1. scheelite strontium tungstate, on the r2SCAN structure: LC-ωPBE theoretical direct gap E$_{g}$^dir 11.76 eV
2. alpha-Al2O3 in R-3c: DFT-HSE06 theoretical direct gap E$_{g}$^dir 8.13 eV [measured: band gap 8.8 eV]